crystal; space group; system; method; remark; result; experiment
SmTaO4; C2/c; -; r2SCAN; without LO-TO splitting; highest optical phonon frequency at Γ 812 1/cm; -
C14 Os2Ce; P63/mmc; -; r2SCAN; -; formation enthalpy -0.24 eV/atom; -
TaAu2AgTe4; P-42m; -; r2SCAN+rVV10; -; "volumetric mass density 8.07 g/cc; E_hull (compound itself excluded from the hull) 9 meV/atom; atomization energy per atom 3.80 eV/atom"; -
Cu3Tl2S2; I213; -; r2SCAN+rVV10; -; formation enthalpy -0.22 eV/atom; -
Sn3SiO5; P21; -; r2SCAN; -; calculated band gap 1.83 eV; -
La2O3(1 0 0); Pbcn; -; r2SCAN; -; surface energy σ 0.80 J/m^2; -
WAg2Se4; I-42m; -; HSE06; -; calculated band gap 1.70 eV; -
Be2GdGe2; I4/mmm; -; r2SCAN; -; calculated band gap 0.00 eV; -
MgF2; P2/m; -; HSE06; -; calculated band gap 9.20 eV; MgF2 (P42/mnm): band gap 12.2 eV
WCuCs3S5; Pnma; -; r2SCAN+rVV10; -; "volumetric mass density 4.01 g/cc; E_hull (compound itself excluded from the hull) 72 meV/atom; atomization energy per atom 4.07 eV/atom"; -
GaCu2(10-11); P-62m; -; r2SCAN; -; surface energy σ 1.07 J/m^2; -
Cs2Na3WAs3Se; P21/c; (010) surface; r2SCAN; -; VBM depth below vacuum 2.14 eV; -
Mo35TaN19; Cm; V_N^× defect; r2SCAN; -; change in net spin moment caused by a single vacancy 0.00 μ_B; -
HfN; P63/mmc; -; r2SCAN+rVV10; -; atomic volume 11.5 A^3/atom; HfN (Fm-3m): volume 11.53 Å³/atom (diffraction)
Ni2ThY2(1 0 -1); C2/m; -; r2SCAN; -; surface energy σ 1.02 J/m^2; -
Sn9Fe14Sb; Amm2; -; r2SCAN; -; "volumetric mass density 7.59 g/cc; E_hull (compound itself excluded from the hull) 181 meV/atom; atomization energy per atom 3.87 eV/atom; density of states at the Fermi level 0.53 per eV per atom"; -